KErW2O8 (potassium erbium tungstate) [C2/c] | DFT (r2SCAN) (remark: 4f levels left out) | calculated least direct gap: 4.08 eV
Ca2TiO4 [Fd-3m] | hybrid DFT (HSE06) | calculated least direct gap: 5.85 eV
AlSiTe [R-3m] | hybrid DFT (HSE06) | calculated least direct gap: 1.93 eV | calculated band gap with spin-orbit coupling: 1.44 eV
double perovskite Ca2ScSbO6 | hybrid DFT (HSE06) | calculated least direct gap: 5.98 eV
Pb2Bi2Te5 [P-3m1] | hybrid DFT (HSE06) | calculated least direct gap: 1.00 eV | calculated band gap with spin-orbit coupling: 0.05 eV
KAlSb4 [Pnma] | hybrid DFT (HSE06) | calculated least direct gap: 0.71 eV | calculated band gap with spin-orbit coupling: 0.63 eV
Ca2Ge7O16 [P-4b2] | hybrid DFT (HSE06) | calculated least direct gap: 5.09 eV; vs experiment: optical gap = 5.5 eV (powder, diffuse reflectance)
SmBiO4 [C2/c] | hybrid DFT (HSE06) (remark: 4f levels left out) | calculated least direct gap: 2.33 eV
MnWO4 [P2/c] | hybrid DFT (HSE06) | calculated least direct gap: 3.18 eV | calculated band gap with spin-orbit coupling: 3.06 eV
In2O(PO4) [P-1] | hybrid DFT (HSE06) | calculated least direct gap: 3.59 eV | calculated band gap with spin-orbit coupling: 3.34 eV
Ba3Ga4O9 [P-1] | hybrid DFT (HSE06) | calculated least direct gap: 4.74 eV | calculated band gap with spin-orbit coupling: 4.68 eV
In(TeO3)F [P21/c] | HSE06+D3 | calculated least direct gap: 5.00 eV | calculated band gap with spin-orbit coupling: 4.83 eV | density: 6.02 g/cm³ | energy above competing phases: -11 meV/atom
AgCuInGaTe4 [I-4] | hybrid DFT (HSE06) | calculated least direct gap: 1.11 eV | calculated band gap with spin-orbit coupling: 0.87 eV
Bi2(TeO3)3 [P21/c] | hybrid DFT (HSE06) | calculated least direct gap: 4.36 eV | calculated band gap with spin-orbit coupling: 3.93 eV | density: 6.14 g/cm³ | energy above competing phases: 31 meV/atom
Zn2BeO3 [Cmc21] | hybrid DFT (HSE06) | calculated least direct gap: 3.94 eV | density: 5.26 g/cm³ | energy above competing phases: 28 meV/atom
forsterite (magnesium orthosilicate) | hybrid DFT (HSE06) | calculated least direct gap: 6.70 eV; vs experiment: optical gap = 8.4 eV (optical absorption and reflectivity)
Cu2BeSnTe4 [I-42m] | hybrid DFT (HSE06) | calculated least direct gap: 0.43 eV | calculated band gap with spin-orbit coupling: 0.10 eV
CdGa2Se2S2 [C2] | hybrid DFT (HSE06) | calculated least direct gap: 2.74 eV | calculated band gap with spin-orbit coupling: 2.67 eV; vs experiment: CdGa2Se2S2 (phase not stated): band gap = 2.67 eV (300 K, direct, absorption)
orthorhombic distrontium germanide | hybrid DFT (HSE06) | calculated least direct gap: 0.81 eV | calculated band gap with spin-orbit coupling: 0.80 eV
B20 RuGe [P213] | r2SCANh | calculated least direct gap: 0.68 eV | calculated band gap with spin-orbit coupling: 0.51 eV | density: 10.21 g/cm³ | energy above competing phases: -20 meV/atom; vs experiment: band gap = 0.15 eV (B20 cubic, ceramic, electrical resistivity)
BiGeTe3 [P-31m] | hybrid DFT (HSE06) | calculated least direct gap: 1.01 eV | calculated band gap with spin-orbit coupling: 0.32 eV
LuCuS2 [P3m1] | hybrid DFT (HSE06) | calculated least direct gap: 3.12 eV | calculated band gap with spin-orbit coupling: 2.53 eV | density: 6.31 g/cm³ | energy above competing phases: -17 meV/atom
Hf2(CN2)N2 [P-3m1] | hybrid DFT (HSE06) | calculated least direct gap: 3.90 eV | calculated band gap with spin-orbit coupling: 3.55 eV
magnesium scandium selenide spinel | hybrid DFT (HSE06) | calculated least direct gap: 2.02 eV | calculated band gap with spin-orbit coupling: 1.86 eV; vs experiment: band gap = 2.3 eV (powder, optical absorption)